Simulation summary

At the HSE06@PBE level, a neutral O interstitial in GaAl5N6 (Cm) (36-atom cell) shows a calculated width of the largest electronic gap close to EF of 4.766 eV and a calculated energy of the lowest unoccupied state relative to the highest occupied state of 4.766 eV. At the PBEsol level, Cs3CuO (No. 194) shows a calculated width of the largest electronic gap close to EF of 1.587 eV and a calculated energy of the lowest unoccupied state relative to the highest occupied state of 1.587 eV. At the SCAN level, the neutral Li interstitial in Al3PAs2 (No. 44) (30-atom host supercell) shows a calculated width of the largest electronic gap close to EF of 1.730 eV and a calculated energy of the lowest unoccupied state relative to the highest occupied state of 0.000 eV. When undoped GaSe (R3m) is measured, the band gap is 2.0 eV. According to PBE+D3(BJ), neutral Ga on the Se site (site 1 of 2) in gamma-gallium monoselenide (No. 160) (52-atom host supercell) has a calculated width of the largest electronic gap close to EF of 0.985 eV and a calculated energy of the lowest unoccupied state relative to the highest occupied state of 0.000 eV. According to PBEsol, Al substituting for C in dolomite-type MgCdC2O6 (R-3) (1 in 8) has a calculated width of the largest electronic gap close to EF of 3.022 eV and a calculated energy of the lowest unoccupied state relative to the highest occupied state of 0.147 eV. At the HSE06 level, a Bi atom occupying a Zr lattice site (site 2 of 2) in Zr3SiO8 (No. 65) (sublattice concentration 1/6) shows a calculated width of the largest electronic gap close to EF of 2.540 eV and a calculated energy of the lowest unoccupied state relative to the highest occupied state of 0.000 eV. At the HSE06 level, a neutral In-on-Ga antisite (site 2 of 3) in Cu4InGa3O8 (P2/m) (32-atom cell) shows a calculated width of the largest electronic gap close to EF of 2.149 eV and a calculated energy of the lowest unoccupied state relative to the highest occupied state of 2.149 eV. At the PBE+D3(BJ) level, In2SeS (No. 6) shows a calculated width of the largest electronic gap close to EF of 0.500 eV and a calculated energy of the lowest unoccupied state relative to the highest occupied state of 0.500 eV. In the lab, undoped Si3N4 (amorphous) shows a band gap of 5.0 eV (approximate value). According to PBE, a Sn atom occupying a Si lattice site in β-trisilicon tetranitride (sublattice concentration 1/12) has a calculated width of the largest electronic gap close to EF of 3.602 eV and a calculated energy of the lowest unoccupied state relative to the highest occupied state of 3.602 eV. According to PBE, an As atom occupying a Se lattice site in W2S3Se (No. 156) (sublattice concentration 1/4) has a calculated width of the largest electronic gap close to EF of 0.817 eV and a calculated energy of the lowest unoccupied state relative to the highest occupied state of 0.000 eV. At the PBE level, AlB2N3 (No. 44) shows a calculated width of the largest electronic gap close to EF of 3.069 eV and a calculated energy of the lowest unoccupied state relative to the highest occupied state of 3.069 eV. In the lab, undoped BaZr0.5Sn0.5O3 (alloy, Pm-3m) shows a band gap of 4.2 eV (UV-vis diffuse reflectance at room temperature). At the PBE level, a neutral Ba interstitial in Ba2ZrSnO6 (P4/mmm) (30-atom cell) shows a calculated width of the largest electronic gap close to EF of 1.296 eV and a calculated energy of the lowest unoccupied state relative to the highest occupied state of 0.000 eV. According to optB88-vdW, GaAlN2 (No. 156) has a calculated width of the largest electronic gap close to EF of 2.420 eV and a calculated energy of the lowest unoccupied state relative to the highest occupied state of 2.420 eV. According to PBEsol, a Sc atom occupying a Sn lattice site in Ba2SnTiO6 (No. 225) (sublattice concentration 1/4) has a calculated width of the largest electronic gap close to EF of 2.848 eV and a calculated energy of the lowest unoccupied state relative to the highest occupied state of 0.000 eV. According to HSE06, ScGaAl2N4 (No. 6) (+1.6% biaxial epitaxial strain on (001), i.e. {10-10} referred to the hexagonal parent cell) has a calculated width of the largest electronic gap close to EF of 4.160 eV and a calculated energy of the lowest unoccupied state relative to the highest occupied state of 4.160 eV. According to SCAN, Bi substituting for Se (site 3 of 5) in TeSe5 (P1) (1 in 25) has a calculated width of the largest electronic gap close to EF of 0.700 eV and a calculated energy of the lowest unoccupied state relative to the highest occupied state of 0.000 eV. According to HSE06@PBE, neutral Si on the Zr site in ZrSiC2 (No. 160) (28-atom host supercell) has a calculated width of the largest electronic gap close to EF of 2.080 eV and a calculated energy of the lowest unoccupied state relative to the highest occupied state of 2.080 eV. At the PBE0@PBE level, CdZnW2O8 (No. 3) shows a calculated width of the largest electronic gap close to EF of 5.370 eV and a calculated energy of the lowest unoccupied state relative to the highest occupied state of 5.370 eV. According to PBE, Li5Cl4Br (No. 139) has a calculated width of the largest electronic gap close to EF of 5.885 eV and a calculated energy of the lowest unoccupied state relative to the highest occupied state of 5.885 eV. At the r²SCAN+rVV10 level, a neutral O vacancy (site 1 of 2) in ScAl3O6 (No. 146) (40-atom host supercell) shows a calculated width of the largest electronic gap close to EF of 2.922 eV and a calculated energy of the lowest unoccupied state relative to the highest occupied state of 2.922 eV. At the PBE+D3(BJ) level, GeSi4C5 (No. 156) shows a calculated width of the largest electronic gap close to EF of 1.587 eV and a calculated energy of the lowest unoccupied state relative to the highest occupied state of 1.587 eV. In the lab, Mo2Se3Te (alloy, P63/mmc) shows an optical gap of 1.42 eV (1 layer, photoluminescence peak). At the HSE06@PBE level, a neutral Se vacancy (site 3 of 3) in Mo2Se3Te (Pmm2) (24-atom cell) shows a calculated width of the largest electronic gap close to EF of 0.624 eV and a calculated energy of the lowest unoccupied state relative to the highest occupied state of 0.624 eV. At the HSE06@PBE level, AlGaMgO4 (R3m) shows a calculated width of the largest electronic gap close to EF of 4.365 eV and a calculated energy of the lowest unoccupied state relative to the highest occupied state of 4.365 eV. At the PBEsol level, a N atom occupying an O lattice site (3-fold site) in MgZnGe2O6 (No. 146) (sublattice concentration 1/24) (remark: doubtful) shows a calculated width of the largest electronic gap close to EF of 1.871 eV. According to PBE, a neutral Si-on-Ge antisite (site 5 of 9) in Ge9Si (Cm) (30-atom cell) has a calculated width of the largest electronic gap close to EF of 0.454 eV and a calculated energy of the lowest unoccupied state relative to the highest occupied state of 0.454 eV. According to PBE+D3(BJ), a neutral Zn vacancy (site 1 of 3) in Zn3SeTe2 (No. 36) (24-atom host supercell) has a calculated width of the largest electronic gap close to EF of 0.970 eV and a calculated energy of the lowest unoccupied state relative to the highest occupied state of 0.000 eV. As measured, Ga2AlN3 (alloy, P63mc) has a band gap of 4.09 eV (film, photoluminescence peak). At the PBE level, the neutral F interstitial in Ga2AlN3 (No. 186) (36-atom host supercell) shows a calculated width of the largest electronic gap close to EF of 2.309 eV and a calculated energy of the lowest unoccupied state relative to the highest occupied state of 0.000 eV. According to PBEsol, AlInGa2O6 (No. 146) has a calculated width of the largest electronic gap close to EF of 2.636 eV and a calculated energy of the lowest unoccupied state relative to the highest occupied state of 2.636 eV. When Pd3P2S8 (P-3m1) is measured, the band gap is 2.12 eV. According to PBE+D3(BJ), palladium thiophosphate (Pd3P2S8) (No. 164) has a calculated width of the largest electronic gap close to EF of 1.416 eV and a calculated energy of the lowest unoccupied state relative to the highest occupied state of 1.416 eV. At the PBEsol level, Si3Ge5 (P-43m) shows a calculated width of the largest electronic gap close to EF of 0.281 eV and a calculated energy of the lowest unoccupied state relative to the highest occupied state of 0.281 eV. In experiments on undoped AlN (zincblende, F-43m), the band gap is 5.34 eV. At the AM05 level, a C atom occupying a N lattice site in aluminium nitride (AlN) (No. 216) (sublattice concentration 1/27) shows a calculated width of the largest electronic gap close to EF of 2.342 eV and a calculated energy of the lowest unoccupied state relative to the highest occupied state of 0.000 eV. At the WC level, MgCdTe2 (No. 160) shows a calculated width of the largest electronic gap close to EF of 1.234 eV and a calculated energy of the lowest unoccupied state relative to the highest occupied state of 1.234 eV.